DFT results

[r2SCANh] rhombohedral CdSc₂SnO₆ (R3), -0.5% uniaxial strain along [0001]: calculated minimum vertical band gap = 4.136 eV, median energy of optical transitions = 9.276 eV
[DFT-PBEsol] tetragonal MnFe₃Ga₄ (P4/mmm): bulk elastic modulus = 185 GPa
[HSE06+D3] Se2S (P21), -1.2% biaxial strain in the (001) plane: a-axis length = 4.325 Å, unit-cell edge length b = 8.584 Å, lattice parameter c = 4.701 Å, crystallographic density D_x = 3.616 g cm⁻³, mean NN distance = 2.201 Å, shortest Se–neighbor distance in the first coordination shell = 2.200 Å
[PET-OMat-S (machine-learned potential)] trigonal HfNb₂Si₂C₅ (P3m1): lowest optical-branch frequency at the BZ center (negative for an imaginary mode) = 47.37 cm⁻¹
[PET-OMat-S (machine-learned potential)] Mo3Pt5 (Pmm2), +3.6% uniaxial strain along [100]: strain-induced change in total energy = 11.23 meV per atom, uniaxial tensile stress (negative in compression) = 6.943 GPa
[DFT-HSE06] tetragonal TaO₂ (I4₁/amd) (remark: doubtful: it includes the strain energy of another functional's geometry): E_f = -2.60 eV/atom
[DFT-PBEsol] orthorhombic Cr₂B₃ (Cmcm): mean density of states in a window of roughly ±0.2 eV centred on E_F = 0.628 states/eV per atom, G_VRH = 213.3 GPa, aggregate Young's modulus Y (VRH) = 522.2 GPa, ν_H = 0.224, v_L (polycrystal) = 10.06 km/s, S-wave velocity of the polycrystalline material = 6.000 km/s
[SevenNet-0 (machine-learned potential)] monoclinic Ca₄Cu₂S₅O (C2/m): volume per atom = 19.6 A^3/atom
[DFT-PBEsol] orthorhombic Cu₂Au₃Sb (Cmmm): crystallographic density D_x = 14.16 g cm⁻³, mean NN distance = 2.737 Å, a-axis length = 4.132 Å, unit-cell edge length b = 12.28 Å, lattice parameter c = 3.880 Å, average of the 12 shortest interatomic distances from the Sb site = 2.899 Å
[EAM (force field)] CoAu4Ni2Cu (P4mm): second-order elastic constant C44 = 66.71 GPa, ν_H = 0.378, v_L (polycrystal) = 3.604 km/s, S-wave velocity of the polycrystalline material = 1.597 km/s, Debye temperature Θ_D from the average sound velocity = 222.0 K
[r2SCAN+SOC] SrAu3Al2 (P6/mmm): calculated E_g = 0.00 eV
[revTPSS] rhombohedral LuCuO₃ (R3̄c): mean density of states in a window of roughly ±0.2 eV centred on E_F = 0.243 states/eV per atom
[DFT-PBEsol] trigonal Ti₃Ni₂Cu (P3̄m1): volume per atom = 13.4 A^3/atom
[DFT-HSE06] orthorhombic MoRuCoAl (Pmmm): calculated E_g = 0.00 eV
[DFT-r2SCAN] orthorhombic ordered Ta₀.₅Nb₀.₅O₂ (Pmn2₁), at 5 GPa: volume per atom = 11.6 A^3/atom
[DFT-HSE06] monoclinic Ca₃MgZn₂N₂As₂ (Pm), on the lattice of Ca3CdZn2N2As2: calculated E_g = 1.21 eV
[DFT (LDA)] CrGaB2O6 (R-3), spins parallel: net magnetic moment μ = 0.30 μ_B/atom
[DFT-HSE06] monoclinic RbAlP (C2/m): volume per atom = 26.0 A^3/atom
[HSE06+D3] orthorhombic CBr₂Se₄ (Pna2₁), -1.5% uniaxial strain along [010]: volume per atom = 28.7 A^3/atom [expt.: unstrained CBr2Se4 (Pna21): volume 26.82 Å³/atom (diffraction)]
[WC] Ba2MnZn2As2O2 (I4/mmm), no spin (remark: doubtful: it includes the strain energy of another functional's geometry): energy relative to the FM-initialized state = 1242 meV per Mn atom
[AM05] monoclinic ordered Mn₈Si₀.₅Ge₀.₅ (C2/m): volume per atom = 10.5 A^3/atom
[DFT (LDA)] AlB4N5 (I-4), -1.5% uniaxial strain along [001]: calculated E_g = 3.90 eV
[DFT-PBEsol] orthorhombic Sc₂AsSbO₈ (Cmmm): E_f = -2.34 eV/atom
[DFT-HSE06] triclinic Ga₃AlP₂SbAs (P1), at 2 GPa: calculated minimum vertical band gap = 1.099 eV
[DFT (LDA)] 1T-VSe₂, at 1.5 GPa: mean density of states in a window of roughly ±0.2 eV centred on E_F = 0.824 states/eV per atom, average band velocity magnitude at E_F = 2.806 10⁵ m/s, spin polarisation of the electronic states near the Fermi level = 0.29 %, highest spin magnetic moment among all atomic sites = 0.306 Bohr magnetons
[WC] cubic Mn₆PtPd (Fm3̄m): net magnetic moment μ = 0.37 μ_B/atom
[HSE03] rhombohedral P (R3̄m): mean density of states in a window of roughly ±0.2 eV centred on E_F = 0.110 states/eV per atom
[SOGGA] cubic Ni₇Si (Fm3̄m), -1.2% uniaxial strain along [111]: volume per atom = 10.2 A^3/atom
[DFT-PBEsol] tetragonal LaCoGa₅ (P4/mmm): mean density of states in a window of roughly ±0.2 eV centred on E_F = 0.344 states/eV per atom
[EAM (force field)] rhombohedral Ta₂Mo₅ (R3̄m): G_VRH = 104.5 GPa, aggregate Young's modulus Y (VRH) = 274.1 GPa, second-order elastic constant C11 = 385.2 GPa, second-order elastic constant C12 = 175.5 GPa, second-order elastic constant C13 = 170.4 GPa, second-order elastic constant C33 = 376.8 GPa
[DFT-r2SCAN] tetragonal U₂OsC₂ (I4/mmm), +1.2% biaxial strain in the (001) plane: mean density of states in a window of roughly ±0.2 eV centred on E_F = 0.817 states/eV per atom, highest spin magnetic moment among all atomic sites = 0.900 Bohr magnetons
[DFT-r2SCAN] rhombohedral V₂TiZr₂N₅ (R3m), +1.5% uniaxial strain along [0001]: mean lateral strain ε_lat = -0.539 %